Computed values

rVV10 predicts that TiSnS3Se in Cm has an atomic volume of 23 A^3/atom. PBEsol gives hexagonal Pd3Cd in P6_3/mmc an atomic volume of 16 A^3/atom. PBEsol predicts that orthorhombic CdSeO4 in Pmn2_1 has an atomic volume of 14 A^3/atom. r2SCAN+rVV10 gives orthorhombic Ti6Co2NiPd3 in Cmmm an atomic volume of 14 A^3/atom. r2SCAN gives rhombohedral CsRbInBiI6 in R3 an atomic volume of 49 A^3/atom. SevenNet-0 (machine-learned potential) predicts that monoclinic Ta4VB6 in P2/m has an atomic volume of 10 A^3/atom. AM05 gives rhombohedral Ca2AuO2Cl in R-3m an atomic volume of 19 A^3/atom. r2SCAN predicts that tetragonal Sr3LaIn4 in P4/mmm has an atomic volume of 33 A^3/atom. r2SCAN predicts that tetragonal Sc3Rh2Ag in P4/mmm has an atomic volume of 18 A^3/atom. LDA predicts that RuO2 in P42/mnm has an atomic volume of 10 A^3/atom. Experimentally, it has a volume of 10.45 Å³/atom (diffraction). PET-OMAD-S (machine-learned potential) predicts that Ag2CuInS4 in I-4 has an atomic volume of 21 A^3/atom. rev-vdW-DF2 predicts that trigonal HfP2O6ClF in P3m1 has an atomic volume of 16 A^3/atom. r2SCAN predicts that orthorhombic CoNi5 in Cmmm has an atomic volume of 11 A^3/atom. r2SCAN gives tetragonal Cd4SnSe5 in I4/mmm an atomic volume of 24 A^3/atom. r2SCAN+D3(BJ) predicts that monoclinic MgSb2F8 in C2/m has an atomic volume of 14 A^3/atom. r2SCAN predicts that orthorhombic NbPt2Al5 in Fmmm has an atomic volume of 15 A^3/atom.